Experimentally, N2 (Pa-3) has an optical gap of 8.5 eV (film, 6 K, VUV absorption). We ran HSE06+D3 on α-N in Pa-3, #205 and found that its calculated band gap Eg is 9.58 eV. Experiment gives unstrained AlPt (P213) a band gap of 0 eV (a metal, no gap). When FeSi-type AlPt (+1.6% biaxial strain in the (111) plane) is calculated with HSE06, the calculated band gap Eg is 0.00 eV. When ZrRuAuZn in I-4m2 is calculated with WC, the calculated band gap Eg is 0.00 eV. We ran LDA on monoclinic InNaSe2 in C2, #5 and found that its calculated band gap Eg is 0.72 eV.